Simulation summary

compound	symmetry	system	method	result	experiment
filled skutterudite CaOs<sub>4</sub>Sb<sub>12</sub>	-	-	PET-OMAD-S (machine-learned potential)	atomic volume 23.8 Å3/atom	-
ScLiF4	R-3m	-	PET-MAD-S 1.6+D3(BJ) (machine-learned potential)	B<sub>0</sub> 72 GPa	-
trigonal Na<sub>2</sub>Mn<sub>2</sub>Ge<sub>2</sub>O<sub>7</sub>	P-31m	-	PBE+U	largest local spin magnetic moment μ<sub>spin</sub> 4.610 μB	-
monoclinic InGa<sub>2</sub>N<sub>3</sub>	Cm	-	DFT-PBE	electron effective mass m* 0.07 m0	-
tetragonal Li<sub>2</sub>VSbO<sub>6</sub>	P4/m	-	DFT-PBE	enthalpy of formation -1.82 eV per atom	-
NbTi3O8	Pmm2	-	DFT-PBEsol	electronic DOS in a window of about ±0.4 eV centered on the Fermi energy 0.469 states/eV per atom	-
tetragonal ordered PbZr<sub>0.5</sub>Hf<sub>0.5</sub>O<sub>3</sub>	P4mm	at the lattice parameters of Pb<sub>2</sub>ZrTiO<sub>6</sub>	DFT-HSE06	calculated minimum vertical band gap 3.803 eV	-
defect chalcopyrite cadmium selenogallate	I-4	biaxially strained by +3% in the (001) plane	mBJ	electron effective mass m* 0.22 m0	unstrained CdGa2Se4 (I-4): electron mass = 0.14 m_e (single crystal, 13 K, analysis of measured exciton spectra)